Calculated properties

| formula | space group | method | remark | result | experimental value |
|---|---|---|---|---|---|
| triclinic W₇Sr₂₄AsO₄₈ | No. 2 | r2SCANh | the magnetic order is undecided | largest atomic magnetic moment 0.24 Bohr magnetons; magnetization 0.01 T | - |
| triclinic Ga₇Fe₉O₂₄ | No. 1 | r2SCAN+U | - | largest atomic magnetic moment 3.92 Bohr magnetons; magnetization 0.00 T; ferromagnetic stabilization energy relative to the lowest competing magnetic order -141 meV per magnetic atom | - |
| orthorhombic NiVAs | No. 62 | r2SCAN | - | largest atomic magnetic moment 1.80 Bohr magnetons; magnetization 0.00 T; magnitude of the spin polarization at the Fermi level 0.00 %; ferromagnetic stabilization energy relative to the lowest competing magnetic order -71 meV per magnetic atom | - |
| hexagonal Ta₉Co₂S₆ | No. 189 | r2SCAN+rVV10 | - | largest atomic magnetic moment 0.95 Bohr magnetons; magnetization 0.00 T; magnitude of the spin polarization at the Fermi level 0.00 %; ferromagnetic stabilization energy relative to the lowest competing magnetic order -65 meV per magnetic atom | - |
| triclinic V₄MgO₁₀ | No. 2 | r2SCAN | the magnetic order is undecided | largest atomic magnetic moment 0.71 Bohr magnetons; magnetization 0.13 T; ferromagnetic stabilization energy relative to the lowest competing magnetic order 0.0 meV per magnetic atom | - |
| triclinic Cr₈AlY₇Te₈O₄₈ | No. 2 | r2SCAN+U | - | largest atomic magnetic moment 2.42 Bohr magnetons; magnetization 0.00 T; ferromagnetic stabilization energy relative to the lowest competing magnetic order -5 meV per magnetic atom | - |
| monoclinic OsInCa₂O₆ | No. 14 | r2SCAN | - | largest atomic magnetic moment 1.38 Bohr magnetons; magnetization 0.00 T; ferromagnetic stabilization energy relative to the lowest competing magnetic order -16 meV per magnetic atom | - |
| CuZn8Al15O32 | R-3m | r2SCANh | the magnetic order is undecided | largest atomic magnetic moment 1.08 Bohr magnetons; magnetization 0.04 T | - |
| cubic SnNd₈Ag₇Cs₁₆Br₄₈ | No. 225 | HSEsol | 4f moments left out; the magnetic order is undecided | largest atomic magnetic moment 0.18 Bohr magnetons; magnetization 0.00 T | - |
| triclinic In₂₄AuAs₇Se₄₈ | No. 1 | r2SCAN+rVV10 | - | largest atomic magnetic moment 0.40 Bohr magnetons; magnetization 0.00 T; ferromagnetic stabilization energy relative to the lowest competing magnetic order -3 meV per magnetic atom | - |
| orthorhombic Lu₃GdO₆ | No. 73 | r2SCAN | the magnetic order is undecided | largest atomic magnetic moment 6.84 Bohr magnetons; magnetization 0.57 T; ferromagnetic stabilization energy relative to the lowest competing magnetic order 0.0 meV per magnetic atom | - |
| orthorhombic SnGd₂O₅ | No. 62 | r2SCAN | the magnetic order is undecided | largest atomic magnetic moment 6.88 Bohr magnetons; magnetization 0.00 T; ferromagnetic stabilization energy relative to the lowest competing magnetic order -2.1 meV per magnetic atom | - |
| cubic IrScBa₂O₆ | No. 225 | r2SCAN | - | largest atomic magnetic moment 0.82 Bohr magnetons; magnetization 0.17 T; magnitude of the spin polarization at the Fermi level 100 %; ferromagnetic stabilization energy relative to the lowest competing magnetic order 39 meV per magnetic atom | - |
| Co6GeSi | P4/mmm | r2SCAN | - | largest atomic magnetic moment 1.98 Bohr magnetons; magnetization 1.18 T; magnitude of the spin polarization at the Fermi level 29 %; ferromagnetic stabilization energy relative to the lowest competing magnetic order 130 meV per magnetic atom | - |
| tetragonal ScYSb | No. 129 | r2SCAN | the magnetic order is undecided | largest atomic magnetic moment 0.30 Bohr magnetons; magnetization 0.05 T; magnitude of the spin polarization at the Fermi level 24 %; ferromagnetic stabilization energy relative to the lowest competing magnetic order 1 meV per magnetic atom | - |
| orthorhombic Cu₃CoY₄ | No. 25 | r2SCAN | the magnetic order is undecided | largest atomic magnetic moment 1.33 Bohr magnetons; magnetization 0.04 T; magnitude of the spin polarization at the Fermi level 18 %; ferromagnetic stabilization energy relative to the lowest competing magnetic order 2 meV per magnetic atom | - |
| tetragonal RhZn₇Hg₂₄Se₃₂ | No. 121 | r2SCAN+rVV10 | - | largest atomic magnetic moment 1.45 Bohr magnetons; magnetization 0.00 T; magnitude of the spin polarization at the Fermi level 0.00 %; ferromagnetic stabilization energy relative to the lowest competing magnetic order -14 meV per magnetic atom | - |
| Mn3Ga2O8 | C2/m | r2SCAN+U | the magnetic order is undecided | largest atomic magnetic moment 3.35 Bohr magnetons; magnetization 0.93 T; ferromagnetic stabilization energy relative to the lowest competing magnetic order 1 meV per magnetic atom | - |
| orthorhombic FeMn₅ | No. 65 | r2SCAN | the magnetic order is undecided | largest atomic magnetic moment 3.66 Bohr magnetons; magnetization 0.00 T; magnitude of the spin polarization at the Fermi level 0.00 %; ferromagnetic stabilization energy relative to the lowest competing magnetic order -175 meV per magnetic atom | - |
| triclinic Nb₁₀Ba₉O₃₀ | No. 2 | HSE06 | - | largest atomic magnetic moment 0.28 Bohr magnetons; magnetization 0.05 T | - |
| monoclinic VFe₂Se₃ | No. 11 | r2SCAN+rVV10 | - | largest atomic magnetic moment 3.06 Bohr magnetons; magnetization 0.00 T | - |
| hexagonal Bi₂RuSc₆ | No. 189 | r2SCAN+rVV10 | the magnetic order is undecided | largest atomic magnetic moment 0.18 Bohr magnetons; magnetization 0.04 T; magnitude of the spin polarization at the Fermi level 27 %; ferromagnetic stabilization energy relative to the lowest competing magnetic order -4 meV per magnetic atom | - |
| tetragonal Al₅Mn₂Ta | No. 139 | r2SCAN | - | largest atomic magnetic moment 2.76 Bohr magnetons; magnetization 0.51 T; magnitude of the spin polarization at the Fermi level 19 %; ferromagnetic stabilization energy relative to the lowest competing magnetic order 21 meV per magnetic atom | - |
| monoclinic ReCd₃₁O₁₆Te₁₆ | No. 5 | r2SCAN | - | largest atomic magnetic moment 0.82 Bohr magnetons; magnetization 0.00 T; magnitude of the spin polarization at the Fermi level 0.00 %; ferromagnetic stabilization energy relative to the lowest competing magnetic order -5 meV per magnetic atom | - |
| cubic Mo₄AlSe₈ | No. 216 | r2SCAN | the magnetic order is undecided | largest atomic magnetic moment 0.20 Bohr magnetons; magnetization 0.04 T; ferromagnetic stabilization energy relative to the lowest competing magnetic order 1 meV per magnetic atom | - |
| Cr7OsN16 | Pm | r2SCAN | - | largest atomic magnetic moment 1.24 Bohr magnetons; magnetization 0.02 T; magnitude of the spin polarization at the Fermi level 0.00 % | - |
| cubic AlNi₂O₄ | No. 227 | r2SCAN | the magnetic order is undecided | largest atomic magnetic moment 1.34 Bohr magnetons; magnetization 0.53 T; magnitude of the spin polarization at the Fermi level 100 %; ferromagnetic stabilization energy relative to the lowest competing magnetic order 3 meV per magnetic atom | - |
| β-MoFeO₄ | No. 12 | r2SCAN+U | - | largest atomic magnetic moment 3.46 Bohr magnetons; magnetization 0.00 T; ferromagnetic stabilization energy relative to the lowest competing magnetic order -1 meV per magnetic atom | - |
| hexagonal FeGe | P6/mmm | r2SCAN | the magnetic order is undecided | largest atomic magnetic moment 2.33 Bohr magnetons; magnetization 0.00 T; magnitude of the spin polarization at the Fermi level 0.00 %; ferromagnetic stabilization energy relative to the lowest competing magnetic order -1.9 meV per magnetic atom | ordered moment 1.6 μB (single crystal, for Fe, 4.2 K, single-crystal neutron diffraction); FeGe (B20, P213): saturation moment per atom 0.5 μB (bulk, field-saturated helimagnet) |
| CaCuGe2O6 | C2/c | r2SCAN | - | largest atomic magnetic moment 0.71 Bohr magnetons; magnetization 0.00 T; ferromagnetic stabilization energy relative to the lowest competing magnetic order -4 meV per magnetic atom | - |
| orthorhombic Lu₂EuO₄ | No. 62 | r2SCAN | the magnetic order is undecided | largest atomic magnetic moment 6.72 Bohr magnetons; magnetization 0.00 T; ferromagnetic stabilization energy relative to the lowest competing magnetic order 0.0 meV per magnetic atom | saturation moment per atom 1 μB (powder, in a saturating field, 1.8 K, SQUID magnetization to 5 T) |
| Co2Al | P-3m1 | r2SCAN | - | largest atomic magnetic moment 2.23 Bohr magnetons; magnetization 0.97 T; magnitude of the spin polarization at the Fermi level 22 %; ferromagnetic stabilization energy relative to the lowest competing magnetic order 59 meV per magnetic atom | - |